Calculated properties

At the rev-vdW-DF2 level, rhombohedral tantalum gallium selenide (Ta2GaSe2) in R-3m shows a V/N of 19.6 A^3/atom. At the PET-OMat-S (machine-learned potential) level, Zn2In2As2SeS in Pm shows a V/N of 26.0 A^3/atom. At the PBEsol level, triclinic Rh-Al-Ga compound Rh8Al5Ga3 in P1 (ordering with P1 symmetry, 50% of pairs unlike) shows a V/N of 13.7 A^3/atom. At the HSE06 level, CaSn2Bi2 in R-3m (-3% biaxial strain in the (10-10) plane) shows a V/N of 31.2 A^3/atom. At the PET-MAD-S 1.6 (machine-learned potential) level, rhombohedral Pt-Cu compound Pt4Cu3 in R3 (uniaxial strain ε = -0.5% along [1-100]) shows a V/N of 13.9 A^3/atom. At the PET-OMat-S (machine-learned potential) level, Co3FeNi4 in Cm shows a V/N of 10.9 A^3/atom. At the HSE06 level, cubic cesium scandium silver hydride (Cs2ScAgH6) in Fm-3m shows a V/N of 16.7 A^3/atom. When C14H14Cl2N2O4Pt (C2/c) at ambient pressure is measured, the volume is 10.99 Å³/atom (150 K, diffraction). According to PET-OMat-S+D3(BJ) (machine-learned potential), monoclinic C14H14Cl2N2O4Pt in C2/c (at a pressure of 3 GPa) has a V/N of 9.4 A^3/atom.